| Compound | Symmetry | Case | Theory | Mean atomic volume [Å3/atom] | experiment |
|---|---|---|---|---|---|
| K6AsBi | #187 | (10-10)-plane biaxial strain: +1% | PBEsol | 40.9 | - |
| Mn3CoNi12 | #123 | - | MEAM (force field) | 11.2 | - |
| pyrochlore Ca2Ta2O7 | - | uniaxial strain ∥ [111]: +0.8% | r²SCAN | 13.0 | unstrained Ca2Ta2O7 (Fd-3m): volume 12.67 Å³/atom (diffraction) |
| Ca2MgAu2 | #71 | - | r²SCAN | 24.4 | - |
| CrF6 | R-3 | at 4 GPa | r2SCAN+rVV10 | 10.4 | - |
| Ta2MoAl7Co | #8 | - | HISS | 14.9 | - |
| IrRh2Pt12 | #87 | - | PBEsol | 14.7 | - |
| TiVN2 | #12 | uniaxial strain ∥ [001]: +1.5% | r²SCAN | 9.2 | - |